## Pd3Se4 (space group C2/m)
r2SCAN results
elastic Debye temperature θ_D: 220.0 K

## As2Sc3 (space group Pnma)
MACE-MPA-0 (machine-learned potential) results
mean atomic volume: 20.4 Å^3/atom
measured: volume 20.49 Å³/atom (diffraction)

## AuCa2Pd(110) surface (space group Fm-3m), t_film = 12.5 Å
HSE06 results
remark: doubtful
density of states within about 0.2 eV of the Fermi energy: 0.394 states/eV per atom

## GeIn2O7Si (space group Cm), Sc atom occupying an In lattice site (ScIn), substituted fraction x = 1/6
DD-RSH-CAM results
theoretical width of the largest electronic gap close to E_F: 6.409 eV
theoretical gap between the highest occupied and lowest unoccupied levels: 6.409 eV

## C3Hf2Mo2 (space group P-1), neutral Hf self-interstitial (Hf_i), simulation box of 35 atoms
HSEsol results
density of states within about 0.4 eV of the Fermi energy: 0.305 states/eV per atom

## MgSc2YZn4(10-10) surface (space group R-3m), t_film = 5.4 Å
HSE06 results
theoretical energy gap: 0.00 eV

## CoNiSi (space group Pnma)
HSE06 results
remark: doubtful: it includes the strain energy of another functional's geometry
ΔE_f: -0.26 eV per atom

## Cd4MgSe2Te3(010) surface (space group Cm), t_film = 6.7 Å
r2SCAN+rVV10 results
remark: doubtful: it includes the strain energy of another functional's geometry
surface energy per unit area: 0.43 J/m²

## Ti4Mn3Fe (space group P4/mmm), V substituting for Ti (next to 8 Mn), 1 in 16
r2SCAN results
remark: doubtful
substitution energy E_sub: -0.19 eV

## IrMgSc2 (space group P4/mmm)
HSE03 results
theoretical energy gap: 0.00 eV

## BaGePd2 (space group P63/mmc), neutral vacant Pd site (VPd), 32-atom supercell, referenced to the pure elements
r2SCAN+SOC results
remark: doubtful: it includes the strain energy of another functional's geometry
formation enthalpy: 0.92 eV

## InAl3P3As (space group Pmm2), neutral P vacancy (site 3 of 3), 64-atom cell
LDA results
theoretical width of the largest electronic gap close to E_F: 1.023 eV
theoretical gap between the highest occupied and lowest unoccupied levels: 0.000 eV

## ordered MgS0.5Se0.5(100) surface (space group Pmmn), t_film = 9.4 Å
r2SCAN results
surface energy per unit area: 0.95 J/m²

## NbW3S3Se5 (space group P3m1), neutral Nb-on-W antisite (site 3 of 3), 36-atom cell
LDA results
density of states within about 0.4 eV of the Fermi energy: 0.357 states/eV per atom

## BaIrO3 (space group P63mc)
HSEsol results
theoretical energy gap: 0.00 eV
measured: BaIrO3 (9R, C2/m): optical gap 0.15 eV (single crystal, approximate, gap opening below the 180 K magnetic transition)

## Au2Pt(10-11) surface (space group P-3m1), t_film = 11.6 Å
TM results
remark: doubtful: it includes the strain energy of another functional's geometry
surface energy per unit area: 1.83 J/m²

## Bi2O4Sr (space group C2/m), P atom occupying an O lattice site (PO) (site 2 of 4), substituted fraction x = 1/16
DD-r2SCANH results
remark: doubtful
theoretical width of the largest electronic gap close to E_F: 2.224 eV

## K2Li2SnTe4, (110) surface slab, around 9 Å in thickness, indices relative to the ordered structure's axes, outermost Te exchanged for Se
PBEsol results
EA: 3.97 eV

## In2MnSe6Zr2 (space group C2/m)
PBEsol results
ΔE_f: -0.85 eV per atom

## Ca3LaRh4Sn8 (space group Cm)
PET-OMat-S (machine-learned potential) results
ΔE_f: -0.68 eV per atom

## AsScTe(100) surface (space group P4/nmm), t_film = 7.8 Å
HSE06 results
theoretical energy gap: 0.00 eV

## Cu9Zn2Zr (space group C2/m), neutral Zr-on-Zn antisite (ZrZn), simulation box of 36 atoms
r2SCAN results
avg. 1NN radial relaxation around the defect (+ outward, − inward): 0.041 angstrom
maximum host-atom displacement: 0.293 angstrom

## Pd9Ti2Y (space group P4/mmm), Pt atom occupying a Pd lattice site (PtPd) (site 4 of 4), substituted fraction x = 1/18
PBEsol results
density of states within about 0.4 eV of the Fermi energy: 0.354 states/eV per atom

## PdRb2SSe (space group Imm2), neutral vacant Rb site (VRb), 35-atom supercell, referenced to the pure elements
r2SCAN+D3(BJ) results
formation enthalpy: 2.82 eV